Calculated properties

rhombohedral Ca4CoO5 (R-3m, no. 166) was studied in r2SCAN+U+rVV10, where its volume equals 12.7 Å^3/atom. PaPt2Sn2 (P21/m) (no spin) was studied in r2SCAN, where its volume equals 22.2 Å^3/atom. orthorhombic NaLiBeO2 (Pbcm, no. 57) was studied in r2SCAN+rVV10, where its volume equals 10.5 Å^3/atom. Within r2SCAN, tetragonal RhPtAl2 (P4/mmm, no. 123) is found to have a volume of 13.8 Å^3/atom. monoclinic Ag2P2O7 (C2/m, no. 12) was studied in r2SCAN, where its volume equals 12.7 Å^3/atom. orthorhombic MnF3 (Cmcm, no. 63) was studied in r2SCAN+U, where its volume equals 12.0 Å^3/atom. Experimentally, MnF3 (C2/c) has a volume of 12.55 Å³/atom (diffraction). Within PBE, calcite-type NiCO3 is found to have a volume of 9.2 Å^3/atom. Measurements on it find a volume of 9.05 Å³/atom (diffraction). Within rev-vdW-DF2, rhombohedral SbI3 (R-3) is found to have a volume of 41.1 Å^3/atom. In the lab, it shows a volume of 42.20 Å³/atom (diffraction). orthorhombic Sm2SnS5 (Pbam, no. 55) (non-spin-polarized) was studied in r2SCAN, where its volume equals 21.6 Å^3/atom. Cs9GdTe6 (Cm) was studied in PBE, where its volume equals 63.0 Å^3/atom. Within r2SCAN, cubic Li3U4O12 (Im-3, no. 204) is found to have a volume of 13.5 Å^3/atom. Within r2SCAN+U, orthorhombic UO2 (Cmce, no. 64) is found to have a volume of 13.7 Å^3/atom. Measurements on UO2 (Fm-3m) find a volume of 13.63 Å³/atom (diffraction). Within r2SCAN, orthorhombic TiAlGe (Cmcm, no. 63) (non-spin-polarized) is found to have a volume of 15.7 Å^3/atom. Within PBE, cubic HfOSe (P2_13, no. 198) is found to have a volume of 16.6 Å^3/atom. cubic SrAu (Pm-3m, no. 221) was studied in PBE, where its volume equals 28.4 Å^3/atom. Experimentally, SrAu (P21/m) has a volume of 29.10 Å³/atom (diffraction). AgBa2O3 (Immm) was studied in r2SCAN, where its volume equals 18.2 Å^3/atom. Within HSE06, LiNbO3-type LiOsO3 (R3c, no. 161) is found to have a volume of 9.8 Å^3/atom. Within r2SCANh, BaSrO2 (P4/mmm) is found to have a volume of 19.3 Å^3/atom. Within r2SCAN, LiFeO2 (P41212) is found to have a volume of 11.4 Å^3/atom. Within r2SCAN+rVV10, rhombohedral CoAlO4H2 (R-3m, no. 166) is found to have a volume of 7.5 Å^3/atom. Li6YAlO6 (R3) was studied in r2SCAN, where its volume equals 9.6 Å^3/atom. orthorhombic Sc2Pt3Ge2 (Pbam, no. 55) was studied in r2SCAN, where its volume equals 16.8 Å^3/atom. hexagonal Pd6Sn2Si (P-62m, no. 189) was studied in r2SCAN, where its volume equals 16.1 Å^3/atom. Within r2SCAN, elpasolite Cs2KScCl6 is found to have a volume of 32.5 Å^3/atom.